DFT results

| compound | symmetry | case | functional | remark | result | expt. |
|---|---|---|---|---|---|---|
| TaLaN<sub>2</sub>O | Fmmm | (001) in-plane biaxial strain of +1.5%, no out-of-plane cell relaxation | TASK | - | calculated energy gap 1.3 eV | unstrained TaLaN2O (phase not stated): optical gap 2.0 eV (powder, diffuse reflectance onset) |
| ordered NaTa<sub>0.25</sub>Nb<sub>0.75</sub>N<sub>2</sub> | P-4 | - | SevenNet-l3i5 (machine-learned potential) | - | bulk modulus 69 GPa | - |
| C<sub>17</sub>Fe<sub>5</sub>PdO<sub>16</sub> | P-1 | - | r2SCAN+D3(BJ) | - | cell volume per atom 14 Å3/atom | - |
| BiPtLaO | P4/nmm | - | DFT (PBEsol) | - | calculated energy gap 0.0 eV | - |
| Pt<sub>12</sub>CuMnTa<sub>2</sub> | I4/mmm | ε<sub>biax</sub> = +1% in the (001) plane | DFT (PBEsol) | - | net spin moment 0.3 μB per atom | - |
| ZrGe | Pnma | (001) in-plane biaxial strain of -2.25%, no out-of-plane cell relaxation | WC | - | calculated energy gap 0.0 eV | unstrained ZrGe (Pnma): band gap 0 eV (metallic, no gap) |
| ordered Ba<sub>0.5</sub>Sr<sub>0.5</sub>CoRh<sub>2</sub>In<sub>4</sub> | P2/m | - | HSE06 hybrid DFT | - | average DOS within approximately ±0.4 eV of the Fermi level 0.431 states/eV per atom | - |
| C<sub>4</sub>H<sub>8</sub>N<sub>3</sub>O<sub>4</sub>P | P1 | - | HSE06+BSE | - | electron–hole binding energy of the lowest direct excitonic state 1.909 eV; optical gap (lowest bright exciton) 2.995 eV; n<sub>BSE</sub>(589 nm) 1.833 | - |
| WNb<sub>2</sub>HfO<sub>10</sub> | P4 | under an applied pressure of 10 GPa | AM05 | - | electron effective mass 1.56 mₑ | - |
| ScB<sub>2</sub> | Cmcm | - | r2SCAN meta-GGA | - | cell volume per atom 12 Å3/atom | ScB2 (P6/mmm): volume 10.08 Å³/atom (diffraction) |
| ordered NbW<sub>0.5</sub>Mo<sub>2.5</sub> | Imm2 | - | MACE-MPA-0 (machine-learned potential) | - | bulk modulus 290 GPa | - |
| Mn2SeTe | P3m1 | on the lattice of Cd2SeTe | HSE06 hybrid DFT | - | avg. NN distance r<sub>NN</sub> 2.698 angstrom; ⟨d<sub>NN</sub>⟩ (Mn site, 4-fold coordination) 2.755 angstrom | - |
| Rh<sub>2</sub>CrS<sub>4</sub> | Fd-3m | - | r2SCAN meta-GGA | - | maximum local spin moment 2.985 μB | - |
| ordered Cd<sub>0.4</sub>Zn<sub>0.6</sub>Se | I-4m2 | ε<sub>biax</sub> = +2.4% in the (001) plane | Stillinger-Weber (force field) | - | strain energy per atom 8.998 meV/atom; ⟨σ<sub>∥</sub>⟩ (tension positive) 2.376 GPa | - |
| ordered NbReS<sub>3.5</sub>Te<sub>0.5</sub> | Pm | +1.5% strain along the [010] axis, no transverse cell relaxation | HISS | - | electron effective mass 0.88 mₑ | - |
| Ga<sub>2</sub>Al<sub>5</sub>P<sub>6</sub>As | R3m | under an applied pressure of 4 GPa | DFT (PBEsol) | - | calculated lowest direct bandgap 1.855 eV | - |
| ZrSn<sub>3</sub>SSe<sub>7</sub> | Cm | - | mBEEF | doubtful: it includes the strain energy of another functional's geometry | formation energy per atom -0.6 eV atom⁻¹ | - |
| K3NaNb4O12 | Im-3m | - | MVS | - | calculated energy gap 2.1 eV | - |
| ZnNaKO<sub>2</sub> | C2/m | - | MACE-MPA-0 (machine-learned potential) | - | formation energy per atom -1.4 eV atom⁻¹ | - |
| ordered Cd<sub>0.875</sub>Zn<sub>0.125</sub>S<sub>0.75</sub>Se<sub>0.25</sub> | P3m1 | - | WC | - | calculated lowest direct bandgap 0.601 eV | - |
| Cs2FeF6 | P-3m1 | spins alternating (0001) planes | DFT (PBEsol) | - | net spin moment 0.1 μB per atom | - |
| InZn<sub>6</sub>SrBa | P-3m1 | ordered, space group P-3m1, 0% unlike pairs | HSE06 hybrid DFT | doubtful: it includes the strain energy of another functional's geometry | configurational energy (P3m1 ordering taken as zero) -3.315 meV/atom | - |
| moganite (SiO2) | C2/c | +3% uniaxial strain along [100] | SevenNet-0 (machine-learned potential) | - | strain energy per atom 2.257 meV/atom; longitudinal stress in uniaxial tension (+) or compression (−) 2.383 GPa | - |
| Pt<sub>2</sub>Hf | I4/mmm | - | DFT (PBEsol) | - | average DOS within approximately ±0.2 eV of the Fermi level 0.583 states/eV per atom; average band velocity magnitude at E<sub>F</sub> 4.094 10⁵ m/s; arithmetic mean of the Voigt and Reuss shear moduli 48.73 GPa; modulus of elasticity (Hill average) 136.1 GPa; C<sub>11</sub> 245.8 GPa; C<sub>12</sub> 233.1 GPa | - |
| Al<sub>2</sub>Ga<sub>2</sub>N<sub>3</sub>P | Cm | - | AM05 | - | average DOS within approximately ±0.2 eV of the Fermi level 0.030 states/eV per atom | - |
| NiPt2Cu3 | Pmmm | - | r2SCAN meta-GGA | - | cell volume per atom 13 Å3/atom | - |
| ZrO<sub>2</sub> | P4<sub>2</sub>/nmc | shear strain of +0.75% between the [100] and [001] directions | MACE-MPA-0 (machine-learned potential) | - | strain energy per atom -0.009 meV/atom; shear stress -0.028 GPa | - |
| ordered Zr<sub>5</sub>Cu<sub>2</sub>In<sub>0.5</sub>Ga<sub>0.5</sub> | Cmmm | under an applied pressure of 10 GPa | r2SCAN meta-GGA | - | calculated energy gap 0.0 eV | - |
| Ir4Ru5 | I4/mmm | - | DFT (PBEsol) | - | calculated energy gap 0.0 eV | - |
| La<sub>4</sub>PTe<sub>2</sub>Se | P2/m | - | DFT (PBEsol) | without LO-TO splitting | highest-frequency Γ mode without LO–TO splitting 261 cm^-1 | - |
| CuBi | Pmma | - | r2SCAN+D3(BJ) | - | lattice parameter a 5.113 angstrom; unit-cell parameter b 4.207 angstrom; lattice constant c 7.964 angstrom; crystal density 10.57 g/cm³; avg. NN distance r<sub>NN</sub> 2.642 angstrom; d<sub>min</sub>(Cu–first shell) 2.541 angstrom | a = 5.189, b = 4.231, c = 7.867 Å (orthorhombic, Co2InTb type, 100 K, Pmma setting, synchrotron powder XRD, on the paper's own axes) |
| Ag<sub>3</sub>Ba<sub>2</sub>YO<sub>6</sub> | P4/mmm | - | DFT (PBEsol) | - | cell volume per atom 17 Å3/atom | - |